DFT results

compound	symmetry	case	experimental value	method	remark	result
Al2SrGe2	P-3m1, No. 164	-	-	r²SCAN+rVV10	-	ΔH_f -0.5 eV per atom
Mo3Hf2Si4	P41212, No. 92	-	-	r2SCAN	-	ΔH_f -0.7 eV per atom
InCd2AgS4	I-42m, No. 121	-	-	DD-RSH-CAM with spin-orbit coupling	-	theoretical band-gap energy 2.3 eV
indium fluoride	R-3c, No. 167	spin polarization neglected	InF3 (R-3c): formation enthalpy = -1189.9 kJ/mol (298 K)	r2SCAN	-	ΔH_f -2.8 eV per atom
SnZnRb2Te4	I-42m, No. 121	-	-	HSE06	-	ΔH_f -0.8 eV per atom
Pt2Ca5	C2/c, No. 15	neutral Pt-site vacancy, Pt-rich conditions	-	r2SCAN	-	ΔE_f 2.7 eV
TiSi2O6	C2/c, No. 15	-	-	HSE06	-	HSE06-calculated scattering efficiency S of the strongest Raman band above 50 cm⁻¹ 55.8 10⁻⁹ per cm and steradian; total Raman scattering efficiency above 50 cm⁻¹ (HSE06, LO modes excluded) 441.5 10⁻⁹ per cm and steradian; area of the most intense Raman band as a percentage of the total spectral area (HSE06) 13 %; highest Γ-point phonon frequency without LO–TO splitting (HSE06) 1140 cm^-1
Sn15TiH64	P1, No. 1	(10-1) face	-	r²SCAN+rVV10	-	specific surface energy 0.1 J/m^2
CuAu-type GaInP2	-	(112) face	-	r2SCAN	-	E_vac − E_VBM 5.5 eV
AlBiTeO6	P312, No. 149	-	-	G0W0 from r²SCAN	-	theoretical QP gap at the G0W0 level 4.59 eV
Y2Cu16Al	R3m	-	-	r2SCAN	-	shear modulus G 44 GPa; Young's modulus E 118 GPa
PbSnTe2	R-3m	-	-	r²SCAN+rVV10	-	ρ 7.28 g/cm³; E_hull (compound itself excluded from the hull) 5 meV/atom; E_coh per atom 3.25 eV per atom
Mn3InC	Pm-3m	-	-	r2SCAN	the magnetic order is undecided	total magnetic moment per atom 0.0 μB/atom
α-Ti	P63/mmc	no spin	Ti (P63/mmc): Young's modulus = 116 GPa (ultrasonic pulse-echo); Ti (α, P63/mmc): shear modulus = 45.6 GPa	r2SCAN	-	shear modulus G 53.6 GPa; Young's modulus E 139 GPa
PbTl6I8	R-3, No. 148	-	-	r²SCAN+rVV10	-	theoretical band-gap energy 2.9 eV
delta-AuSn	P63/mmc	-	-	RPBE	on (10−10)	EDL capacitance calculated with the RPBE functional 18.5 μF/cm²; DFT-RPBE potential of zero charge (pzc) -0.62 V
CrIn7Cu8Se8S8	C2, No. 5	-	-	r²SCANh	-	cell volume per atom 22 A^3/atom
Rh3HoB2	P6/mmm, No. 191	-	-	r2SCAN	-	shear modulus G 116 GPa; Young's modulus E 297 GPa
Al22Mg7O40	Cm, No. 8	-	-	r²SCAN+U, scaled to measurement	-	E_em(Mn²⁺) from r²SCAN+U 2.37 eV
Na2SiOS2	Cmc21, No. 36	-	-	r2SCAN	-	ΔH_f -1.7 eV per atom
Zn2Cd2MgS5	I-4m2, No. 119	-	-	a hybrid's calculation of manganese's light (HSE06 ΔSCF on r²SCAN+U's structure, scaled to measurement)	-	Mn²⁺ photoluminescence (PL) energy 2.179 eV
Al7GaO12	R-3, No. 148	Zn atom occupying a Ga lattice site	-	r²SCAN, against HSE06's band edges	-	defect acceptor level above the valence band edge 1.96 eV; trap depth of the deepest defect level, relative to the nearest band edge 1.96 eV
TiVCu2	P4/nmm	(103) surface	-	r2SCAN	-	vacuum work function 4.0 eV
Ti24Hf8N32Se	R3m, No. 160	spin polarization neglected	-	r2SCAN	-	ΔH_f -1.8 eV per atom
Al8Ge	I4/mmm, No. 139	(411) face	-	r2SCAN	-	vacuum work function 4.2 eV
beta-Li3TaO4	C2/c	-	-	the study of doping limits (r²SCAN, against HSE06's band edges)	-	n-type dopability limit below the conduction-band minimum (CBM) 0.68 eV; p-type dopability limit above the valence band edge 1.72 eV
Pt6PdSc	P4/mmm, No. 123	-	-	r2SCAN	-	ρ 17.73 g/cm³; E_hull (compound itself excluded from the hull) 5 meV/atom; E_coh per atom 5.85 eV per atom; density of states at the Fermi energy 1.03 per eV per atom
VZrO4	P2/c, No. 13	start: r²SCAN	-	spin-polarised G0W0 from r²SCAN (with PBEsol+U's spin-orbit coupling added)	-	fundamental gap from one-shot GW on top of r2SCAN with SOC included 1.86 eV; energy separation between spin-up and spin-down conduction band minima from single-shot GW on r2SCAN with SOC 0.00 eV; onset of unoccupied d states measured from the conduction band bottom (G0W0+SOC, r2SCAN starting point) 0.00 eV
InGeSe3	P-31m, No. 162	P interstitial	-	r²SCAN+rVV10, against HSE06's band edges	-	donor energy level below the bottom of the conduction band 0.21 eV; defect acceptor level above the valence band edge 1.19 eV; trap depth of the deepest defect level, relative to the nearest band edge 0.46 eV
MoSi2-type CuHf2	I4/mmm, No. 139	(116) face	-	r2SCAN	-	vacuum work function 3.5 eV
europium monosilicide	Cmcm, No. 63	(010) face	-	r2SCAN	on (010), next to Eu and Si	adsorption energy ΔE_ads of N2 dissociated into neighboring fragments, calculated with r2SCAN -1.53 eV
Nb2Ta3Ti	Cmmm, No. 65	(110) face	-	r2SCAN	-	vacuum work function 3.8 eV